DFT results

Within PET-OMAD-S (machine-learned potential), Nb<sub>2</sub>MoO<sub>8</sub> (space group Cmm2) is found to have an atomic volume of 14.0 Å^3/atom. Ta<sub>2</sub>IrAl<sub>5</sub> (space group C2/m) (+1.2% uniaxial deformation along [010]) was studied in r2SCAN, where its atomic volume equals 15.8 Å^3/atom. Within PBEsol, Co<sub>4</sub>Cu<sub>5</sub>Ni (space group P2/m) (-0.8% uniaxial deformation along [100]) is found to have an atomic volume of 10.9 Å^3/atom. Within PBEsol, KTlAu<sub>2</sub>I<sub>4</sub> (space group I222) is found to have an atomic volume of 36.5 Å^3/atom. Re<sub>2</sub>Co<sub>2</sub>Pd<sub>2</sub>GaAl (space group P-4m2) was studied in r2SCAN, where its atomic volume equals 13.6 Å^3/atom. BaCaGeS4 (space group No. 11) was studied in PET-OMAD-S (machine-learned potential), where its atomic volume equals 24.7 Å^3/atom. B19 TiPd (-3.6% uniaxial deformation along [100]) was studied in r2SCAN, where its atomic volume equals 15.3 Å^3/atom. Measurements on unstrained TiPd (Pm-3m) find a volume of 16.08 Å³/atom (diffraction). Within rVV10, Cu2MnGeS4 (space group I-42m) (+2% biaxial strain in the (001) plane) is found to have an atomic volume of 19.9 Å^3/atom.